DFT (r2SCAN) run on CuAu-type copper gallium telluride finished: ΔHf = -0.34 eV atom⁻¹; vs experimental value: CuGaTe2 (I-42d): formation enthalpy = -168.2 kJ/mol
DFT (r2SCAN) run on Li5Ni9P7 (P-6) finished: ΔHf = -0.68 eV atom⁻¹
DFT (r2SCAN) run on cubic perovskite SrTaO3 finished: ΔHf = -3.12 eV atom⁻¹
DFT (r2SCAN) run on Lu2H3 (P42/mcm) finished: ΔHf = -0.65 eV atom⁻¹
DFT (r2SCAN) run on Sr6Mn3FeO14 (Amm2) finished: ΔHf = -2.63 eV atom⁻¹
HSEsol run on PbCd16Zn15Se32 (I-4m2) finished: ΔHf = -0.76 eV atom⁻¹
DFT (r2SCAN) run on Lu16HfZr15O56 (Cm) finished: ΔHf = -3.68 eV atom⁻¹
r2SCAN+U run on copper metaborate (I-42d) finished: ΔHf = -2.18 eV atom⁻¹
DFT (r2SCAN) run on Tm2Ni2In (Cmmm) finished: ΔHf = -0.59 eV atom⁻¹
r2SCAN+rVV10 run on SnGe2O6 (P-31m) finished: ΔHf = -1.90 eV atom⁻¹
DFT (LDA) run on Ni2Ge (Pnma) finished: ΔHf = -0.38 eV atom⁻¹; vs experimental value: formation enthalpy = -0.38 eV/atom (298 K)
DFT (r2SCAN) run on DyIr6B4 (P6/mmm) finished: ΔHf = -0.54 eV atom⁻¹
hybrid DFT (HSE06) run on InTa7O19 (P-6c2) finished: ΔHf = -2.79 eV atom⁻¹
HSEsol run on Sr24Hf3ReO32 (Pm-3m) finished: ΔHf = -2.96 eV atom⁻¹
r2SCAN+rVV10 run on Ruddlesden-Popper strontium orthotitanate (I4/mmm) finished: ΔHf = -3.42 eV atom⁻¹; vs experimental value: formation enthalpy = -2288 kJ/mol, or -3.387 eV/atom (298 K, Kubaschewski's thermochemical tables)
hybrid DFT (HSE06) run on Zr3GeO8 (I-42m) finished: ΔHf = -3.12 eV atom⁻¹